At the DFT-HSE06 level, a free-standing 2D crystal of MnPO3 (remark: not the ground state) shows a net spin moment of 1.00 μB per atom. At the DFT-PBEsol level, Ba2OsGaO6 (barium osmium gallium oxide) (Fm-3m, #225) (remark: not the ground state) shows a net spin moment of 0.29 μB per atom. According to DFT-r2SCAN, intermetallic MnFe7 (P2/m, #10) (+3% equibiaxial strain in (001)) has a net spin moment of 2.74 μB per atom. According to DFT-PBE, intermetallic Ru2FeNi (C2/m, #12) (+1.2% equibiaxial strain in (001)) has a net spin moment of 0.55 μB per atom. At the DFT-r2SCAN level, MnCo3 (Pm-3m) (remark: doubtful) shows a net spin moment of 2.26 μB per atom. Measurements on Co0.75Mn0.25 (alloy, Fm-3m) find a saturation moment per atom of 0.5 μB (magnetisation). At the DFT-r2SCAN level, NbCo2Ge (niobium cobalt germanide) (Fm-3m, #225) (at 8 gigapascals) shows a net spin moment of 0.74 μB per atom. According to DFT-r2SCAN, Ag2CoAlF7 (silver cobalt aluminum fluoride) (Imma, #74) has a net spin moment of 0.00 μB per atom. At the DFT-PBEsol level, NaCl-type manganese telluride (with the lattice vectors of CrTe) shows a net spin moment of 2.16 μB per atom. According to DFT-PBE, intermetallic Ta7Fe6 (R-3m, #166) has a net spin moment of 0.55 μB per atom. According to r²SCAN+rVV10, VPtTe4 (vanadium platinum telluride) (P2/m, #10) (at 8 gigapascals) has a net spin moment of 0.30 μB per atom. At the DFT-PBEsol level, MnV2RuO6 (R3) shows a net spin moment of 0.70 μB per atom. According to DFT-PBEsol, intermetallic NaEuZn2 (P4/mmm, #123) (remark: not the ground state) has a net spin moment of 1.78 μB per atom.